DFT results

BaSe3 (P-421m), +3% uniaxial strain along [100], other dimensions held; HSE06 hybrid DFT; theoretical VBM–CBM gap 1.67 eV; vs measured: unstrained BaSe3 (P-421m): band gap 1.6 eV (powder, optical absorption edge)
HfZrC2 (R-3m), -3.6% biaxial strain in the (0001) plane; SevenNet-0 (machine-learned potential); mean atomic volume 12.3 A^3/atom